Simulation summary

1. BaAgTeF [P4/nmm]: r2SCAN+rVV10 calculated density 6.63 g/cm^3, E$_{compound}$ − E$_{competing}$ phases -56 meV per atom, cohesion energy 4.39 eV per atom
2. ZnMn$_3$O$_7$·3H$_2$O [R$\bar{3}$]: r2SCAN+U+rVV10 (remark: the magnetic order is undecided) net magnetization 0.45 Bohr magnetons per atom
3. LaNi$_3$Rh$_2$ [Cmmm]: RPBE H adsorption energy (RPBE) -0.62 eV
4. Ru$_5$Ir$_4$ [R$\bar{3}$m]: r²SCAN rigidity modulus 223 GPa, Young modulus 553 GPa
5. ZrAsSe [C2/m]: r2SCAN+rVV10 formation energy per atom -1.24 eV per atom
6. Co7Pd24Pb [Pm-3m], (100) surface: r²SCAN surface energy per unit area 1.40 J m-2
7. K$_2$Zn$_2$O$_3$ [P2$_1$/c]: r²SCAN volume per atom 14.8 A^3/atom
8. CrMn$_2$AlB$_4$ [Pmmm]: r²SCAN K$_0$ 150 GPa
9. Pt$_9$Ag$_{17}$Ge(10$\bar{1}$7) surface [R3m]: r²SCAN surface energy per unit area 1.22 J m-2
10. B2 FeCo [Pm-3m]: OFR2 volume per atom 11.1 A^3/atom; vs experiment: volume 11.66 Å³/atom (diffraction)
11. CuAl2-type Ta$_2$Ni: r²SCAN minimum anti-site pair energy 2.65 eV
12. PbMg$_7$Zn$_{24}$O$_{32}$ [P1]: r2SCANh volume per atom 11.9 A^3/atom
13. Zr$_3$SiC [Cmcm]: r²SCAN rigidity modulus 98 GPa, Young modulus 243 GPa
14. Cu$_2$BeSiTe$_4$(211) surface [I$\bar{4}$2m]: r²SCAN surface energy per unit area 0.41 J m-2
15. Co24Pt5 [I-43m], interstitial B: r²SCAN E$_b$ of one added B atom 0.00 eV, ΔV$_{rel}$(B_i) 5.3 Å3, B-induced change in net cell magnetic moment (one atom added) -1.24 Bohr magnetons
16. OsIrAl$_2$ [Fm$\bar{3}$m]: r²SCAN rigidity modulus 142 GPa, Young modulus 360 GPa
17. 1T-VTe2 [P-3m1]: vdW-DF-cx max. atomic moment 0.97 Bohr magnetons, magnetic polarization J 0.00 T, magnitude of the spin polarisation of the Fermi-level density of states 0.00 %, energy change from FM to the most stable non-FM ordering -17 meV per magnetic atom
18. La$_2$Pt$_2$O$_7$ [Fd$\bar{3}$m]: r²SCAN volume per atom 13.3 A^3/atom
19. GdB$_3$O$_6$(001) surface [C2/c]: r²SCAN surface energy per unit area 0.52 J m-2
20. Bi$_2$MgO$_4$ [C2/m]: HSE06 calculated electronic band gap 3.18 eV
21. SrAl$_2$S$_4$ [Cccm]: r²SCAN energy separation to the next conduction band at the CBM 0.22 eV, minimum splitting between the top two valence bands near the VBM 0.00 eV, minimum eigenvalue of the hole effective-mass tensor 0.62 m_0, hole effective mass in the heaviest direction 1.72 m_0, splitting between the spin-up and spin-down valence band maxima 0.00 eV, vertical energy spacing from the valence band edge to the next band below 0.00 eV
22. PtAg3 [Pm-3m], (221) surface: r²SCAN surface energy per unit area 1.23 J m-2
23. Nd2Co2Al [Immm]: r²SCAN K$_0$ 72 GPa
24. Hg$_2$Ge$_2$As$_3$P(201) surface [C2]: r2SCAN+rVV10 surface energy per unit area 0.63 J m-2